DFT results

compound, space group, case, observed, theory, remark, result
thallium(I) hexafluoroantimonate (TlSbF6), R-3, -, -, SevenNet-l3i5 (machine-learned potential), -, elastic stiffness c44 4.36 GPa; VRH Poisson's ratio 0.300; longitudinal sound velocity vl (polycrystalline) 1.981 km s⁻¹; transverse acoustic velocity vT in polycrystalline form 1.059 km s⁻¹; θD from the mean sound velocity 134.2 K
sodium hydroselenide (NaHSe), P4/nmm, in the NaHS lattice, -, LC-ωPBE, -, calculated energy band gap 8.4 eV
niobium hemicarbide (Nb2C), P-3m1, -, -, r2SCAN+D3(BJ)-ATM, doubtful, Fermi velocity averaged over the Fermi surface 3.237 10⁵ m/s
SnSi2O6, C222, -2.4% biaxial strain parallel to (001), -, r2SCAN, -, V/N 16 A^3/atom
C10H4F2O2Se, Pnma, -, -, HSE06+D3, -, V/N 12 A^3/atom
Ti6C3N2, C2/m, -1% biaxial strain in the (010) plane, -, PBEsol, -, V/N 10 A^3/atom
ordered Mg0.25Cd0.25Zn0.5S, R3m, -, -, r2SCAN, -, heat of formation -1.1 eV per atom
ordered Mg0.5Zn1.5SnO3, P4mm, -, -, LDA, -, heat of formation -1.7 eV per atom
W2Ru5Ni, Amm2, -, -, PET-OMat-S (machine-learned potential), -, G_VRH 141.3 GPa; Young's modulus (Voigt–Reuss–Hill average) 363.3 GPa; VRH Poisson's ratio 0.285; longitudinal sound velocity vl (polycrystalline) 5.819 km s⁻¹; transverse acoustic velocity vT in polycrystalline form 3.189 km s⁻¹; θD from the mean sound velocity 440.1 K
Bi2NiHf6, P-62m, -, -, LDA, -, heat of formation -0.3 eV per atom
MgZrSe2, P63/mmc, -, -, MACE-MPA-0+D3(BJ) (machine-learned potential), -, G_VRH 52.98 GPa; Young's modulus (Voigt–Reuss–Hill average) 135.5 GPa; elastic stiffness c11 147.6 GPa; elastic stiffness c12 59.91 GPa; elastic stiffness c13 80.89 GPa; elastic stiffness c33 198.3 GPa
CsCl-type TiNi, -, under an applied pressure of 4 GPa, -, TPSS, -, density of states within about 0.2 eV of the Fermi energy 1.354 states/eV per atom; Fermi velocity averaged over the Fermi surface 3.499 10⁵ m/s
HgSn2C3N6, C2/m, -, -, PBEsol, -, V/N 16 A^3/atom
VAu2BaSe4, I222, spin-unpolarized, -, HSE06, -, density of states within about 0.4 eV of the Fermi energy 0.294 states/eV per atom
SrCs2Se2O8, R-3m, -, -, HSE06, -, heat of formation -1.6 eV per atom
TlMoF6, Fm-3m, -, -, PBEsol, -, heat of formation -2.3 eV per atom
LuNiC2, P4/nmm, -, -, PBEsol, -, V/N 11 A^3/atom
ordered CsCaAs0.5Sb0.5, P4mm, -, -, M06-2X, -, calculated energy band gap 3.9 eV
ordered In0.3Ga0.1Al0.6As0.6Sb0.4, C2, -, -, PBEsol, -, calculated energy band gap 0.6 eV
Cr2Y2C3, C2/m, -, -, LDA, -, density of states within about 0.2 eV of the Fermi energy 0.674 states/eV per atom
In4SbAs3Sn4S4, R3m, -, -, r2SCAN, -, a 9.388 Å; c 17.79 Å; D_calc 5.168 g/cm3; mean nearest-neighbour distance 2.660 Å
Al4PtGe, P4/mmm, -, -, PBEsol, -, heat of formation -0.5 eV per atom
ordered Rb0.5K0.5CO, Cmcm, "ε_[010] = -1.5%, uniaxial", -, mBJ, -, effective mass of electrons 0.73 m0
Sc4In3N7, I4/mmm, -, -, mBEEF, -, harmonic average of the effective mass of holes over crystal directions 0.505 m0; median of the energy distribution of optical transitions 5.527 eV
HfZn2SiO6, R3, -, -, r2SCAN, -, V/N 10 A^3/atom
ordered Si0.5Sn0.5, P63mc, -, -, r2SCANh, -, calculated energy band gap 1.0 eV
Y4Sb3Bi, Cmmm, -, -, r2SCAN, -, heat of formation -1.3 eV per atom
PdSr2H4, I4/mmm, -, -, SOGGA11, -, θD from the mean sound velocity 291.7 K
ordered W0.5Mo0.5AsBr, P3m1, -, -, evGW0@PBEsol, -, calculated energy band gap 0.9 eV
BiKCs2Br6, Fm-3m, -, -, r2SCAN, -, calculated energy band gap 3.9 eV
Ba4As2S, Fd-3m, -, -, r2SCAN, -, D_calc 3.920 g/cm3; mean nearest-neighbour distance 3.181 Å; a 13.53 Å; ⟨d⟩ from the As site to its 6 NNs 3.261 Å
MnCo3, P63/mmc, -, "Co0.75Mn0.25 (alloy, Fm-3m): ordered moment 0.6 μB (for Co, average moment)", r2SCAN-L, -, density of states within about 0.2 eV of the Fermi energy 1.240 states/eV per atom; spin polarization near the Fermi level 62.79 %; highest spin moment of any atom 1.741 μ_B